Calculated properties

Q: What does r²SCAN+D3(BJ) give for CS2 [Pbcn] (at 6 GPa)?
A: The average volume per atom is 18.9 Å³/atom.

Task: estimate the DFT-PBEsol result for monoclinic Cd3 S2 Te1 [#8] ((001)-plane biaxial strain: +3%).
Answer: average volume per atom 28.6 Å³/atom

Task: estimate the rVV10 result for monoclinic C22H14N2O2S [#15].
Answer: average volume per atom 10.3 Å³/atom
As measured, it has a volume of 10.67 Å³/atom (293 K, diffraction).

Task: estimate the DFT (LDA) result for SrCd4Ge3 [P4/mmm].
Answer: average volume per atom 22.3 Å³/atom

Task: estimate the MACE-MPA-0 (machine-learned potential) result for hexagonal Cu6 Ti1 Y2 [#191].
Answer: average volume per atom 17.0 Å³/atom

Task: estimate the DFT-PBEsol result for monoclinic Cu1 Ga1 Se3 Zn1 [#8].
Answer: average volume per atom 21.9 Å³/atom

Q: What does DFT-PBEsol give for monoclinic Hg1 Se2 Zn1 [#8] (under uniaxial strain of +1.5% in the [11-20] direction) (remark: doubtful: it relaxed to a cell whose proportions differ from the given one's by over 8%)?
A: The average volume per atom is 25.7 Å³/atom.

Q: What does PET-OMat-S (machine-learned potential) give for LaAg2Sn2 [I4/mmm]?
A: The average volume per atom is 25.1 Å³/atom.

Task: estimate the hybrid DFT (HSE06) result for α-B [R-3m] (+1.6% biaxial strain in the (11-20) plane).
Answer: average volume per atom 7.3 Å³/atom
When unstrained B (R-3m) is measured, the volume is 7.32 Å³/atom (diffraction).

Task: estimate the DFT (r2SCAN) result for monoclinic Mn7 Pd3 [#12] (remark: doubtful: it relaxed to a cell whose proportions differ from the given one's by over 8%).
Answer: average volume per atom 15.4 Å³/atom

Q: What does DFT (r2SCAN) give for monoclinic Ca2 Cd3 Cu2 [#12] ((001)-plane biaxial strain: +1.6%)?
A: The average volume per atom is 22.1 Å³/atom.

Q: What does PET-MAD-S 1.6 (machine-learned potential) give for trigonal As2 O6 Pd1 [#162]?
A: The average volume per atom is 10.5 Å³/atom.

Q: What does hybrid DFT (HSE06) give for rhombohedral Al3 Ga1 P3 Sb1 [#160]?
A: The average volume per atom is 22.5 Å³/atom.

Task: estimate the PET-OMAD-S+D3(BJ) (machine-learned potential) result for monoclinic C12H6N2O2S [#14] (pressurized to 6 GPa).
Answer: average volume per atom 8.4 Å³/atom
Experimentally, C12H6N2O2S (P21/c) at ambient pressure has a volume of 10.99 Å³/atom (120 K, diffraction).

Task: estimate the hybrid DFT (HSE06) result for monoclinic Al4 Ca1 Pd2 Si2 Sr1 [#5].
Answer: average volume per atom 19.1 Å³/atom

Task: estimate the Stillinger-Weber (force field) result for monoclinic Cd3 Hg1 Se4 [#6] ((100)-plane biaxial strain: -3.6%).
Answer: average volume per atom 26.4 Å³/atom

Q: What does SevenNet-l3i5+D3(BJ) (machine-learned potential) give for rhombohedral O3 Sr1 Ti1 [#160]?
A: The average volume per atom is 12.0 Å³/atom.
As measured, O3 Sr1 Ti1 (Pm-3m) has a volume of 11.91 Å³/atom (diffraction).

Q: What does OFR2 give for hexagonal Mg1 Mo1 N2 [#194]?
A: The average volume per atom is 9.6 Å³/atom.
In experiments on Mg1 Mo1 N2 (P63/mmc), the volume is 9.68 Å³/atom (298 K, diffraction).

Task: estimate the DFT (r2SCAN) result for trigonal Co4 Pd1 Pt1 [#156].
Answer: average volume per atom 12.5 Å³/atom

Q: What does DFT-PBEsol give for Sc3IrGaAl2SnGe [Ima2]?
A: The average volume per atom is 18.1 Å³/atom.

Q: What does SCAN give for tetragonal Hf1 Mo1 Pd1 Ti1 [#99] ((001)-plane biaxial strain: +3.6%)?
A: The average volume per atom is 17.3 Å³/atom.

Q: What does PET-OMAD-S (machine-learned potential) give for tetragonal Cd1 N2 Zr1 [#141]?
A: The average volume per atom is 12.6 Å³/atom.

Q: What does DFT (r2SCAN) give for In3SbAs2 [Imm2]?
A: The average volume per atom is 30.6 Å³/atom.

Task: estimate the WC result for CsRbK2Sr4Bi4 [I4mm].
Answer: average volume per atom 46.3 Å³/atom